strontium titanium molybdenum oxide (Sr2TiMoO6) (space group No. 87) | DFT-HSE06 | magnetic moment per atom: 0.20 μ_B/atom
In2SbBi (space group No. 99), at 6 GPa | r²SCAN+D3(BJ) | calculated band gap E_g: 0.00 eV
HfZr3CN3 (space group No. 38), -1.2% uniaxial strain along [001] | PET-OMat-S (machine-learned potential) | V/N: 12.2 Å3/atom
yttrium chromium germanide (YCrGe3) (space group No. 194) | DFT-r2SCAN (remark: doubtful: it includes the strain energy of another functional's geometry) | E_f: -0.37 eV per atom
Ni-Cu-Zn compound NiCu2Zn (space group No. 123), at 3 GPa | DFT-PBE | DOS within ~0.2 eV of E_F: 0.274 states/eV per atom | Fermi velocity averaged over the Fermi surface: 6.416 10⁵ m/s
indium monotelluride, atomically thin sheet | HSE06@PBE | calculated band gap E_g: 2.28 eV
strontium cadmium fluoride (SrCdF4) (space group No. 166), at 8 GPa | DFT-PBEsol | V/N: 13.5 Å3/atom
ordered PbZr0.5Ti0.5O3 (space group No. 25), -1% biaxial strain in the (001) plane | DFT-HSE06 | calculated band gap E_g: 3.44 eV
Mg-Au-In compound Mg2AuIn (space group No. 25) | LAK | DOS within ~0.2 eV of E_F: 0.296 states/eV per atom | Fermi velocity averaged over the Fermi surface: 10.62 10⁵ m/s
ordered Cd0.125Hg0.125Zn0.75S (space group No. 156) | DFT-PBEsol | calculated smallest direct gap: 0.824 eV
half-Heusler LuNiSb (space group No. 216) | DFT-PBEsol | V/N: 19.7 Å3/atom; vs experiment: volume 20.04 Å³/atom (diffraction)
Ga6P5As (space group P3m1), +1% biaxial strain in the (0001) plane | revPBE | V/N: 22.5 Å3/atom
cuprostibite (dicopper antimonide), -1.5% uniaxial strain along [110] | DFT-r2SCAN | mean ε_trans: 0.526 %
paraelectric hexagonal YGaO3 | SevenNet-l3i5 (machine-learned potential) | E_f: -2.70 eV per atom
ordered TiVSi1.5Ge0.5 (space group No. 25), +1.5% uniaxial strain along [001] | DFT-PBE | DOS within ~0.2 eV of E_F: 0.659 states/eV per atom
ordered Si0.125Ge0.875 (space group No. 215), -2% biaxial strain in the (110) plane | DFT-r2SCAN | calculated band gap E_g: 0.33 eV
tungsten mononitride (space group No. 186) | DFT-r2SCAN | DOS within ~0.2 eV of E_F: 0.663 states/eV per atom | Fermi velocity averaged over the Fermi surface: 4.030 10⁵ m/s
cubic SrZrO3 (space group Pm-3m) | MACE-MPA-0 (machine-learned potential) (remark: without LO-TO splitting) | highest optical phonon frequency at Γ: 550 1/cm
Ca3Co2Zn2P4 (space group P-3m1) | DFT-PBE | highest spin magnetic moment among all atomic sites: 0.390 Bohr magnetons
ordered W0.75Mo0.25S2 (space group No. 44) | GFN1-xTB (tight binding) | V/N: 17.2 Å3/atom
ordered K0.5Na0.5HTe (space group No. 6) | MACE-MPA-0+D3(BJ) (machine-learned potential) (remark: doubtful: it relaxed to a cell whose proportions differ from the given one's by over 8%; without LO-TO splitting) | highest optical phonon frequency at Γ: 2089 1/cm
silica (space group No. 1) | MACE-MPA-0 (machine-learned potential) | energy difference ΔE with respect to the C2 phase: 0.00 meV atom⁻¹
Sn2ZrTiO6 (space group Pmm2) | DFT-HSE06 | calculated smallest direct gap: 2.833 eV
Pd3Ge (space group Pm-3m) | WC | Fermi velocity averaged over the Fermi surface: 2.487 10⁵ m/s
ordered W0.5Mo0.5Se2 (space group No. 187) | SevenNet-l3i5 (machine-learned potential) (remark: doubtful: it includes the strain energy of another functional's geometry) | E_f: -0.62 eV per atom
Al3AsSb2 (space group No. 156) | DFT-PBE (remark: without LO-TO splitting) | highest optical phonon frequency at Γ: 344 1/cm
LiCd5O3F5 (space group No. 160) | SevenNet-l3i5+D3(BJ) (machine-learned potential) | E_f: -1.77 eV per atom
Ag2AlBZrO6 (space group No. 160) | DFT-PBE (remark: doubtful) | reciprocal of the direction-averaged inverse hole effective mass: 3.284 mₑ
cobalt(II) telluride (space group No. 194), +0.75% biaxial strain in the (0001) plane | DFT-PBE | strain along the (0001) plane normal: -0.571 %
InSb3Se2Te4 (space group No. 8) | PBE+D3(BJ) | avg. NN distance at the In site (6 neighbors): 2.989 Å
Ba2SrSi6N2O12 (space group No. 143), at 6 GPa | DFT-PBEsol | V/N: 12.4 Å3/atom
Co-Au-Sn compound Co3Au3Sn2 (space group No. 187) | MS2 | DOS within ~0.2 eV of E_F: 0.554 states/eV per atom | near-E_F spin polarization: -39.14 % | highest spin magnetic moment among all atomic sites: 1.676 Bohr magnetons